C3H4N6O4 (Pna21): calculated and measured properties

Volume
- experiment: 9.60 Å³/atom (150 K, diffraction)
- calculated, r2SCAN+rVV10: 9.17 Å³/atom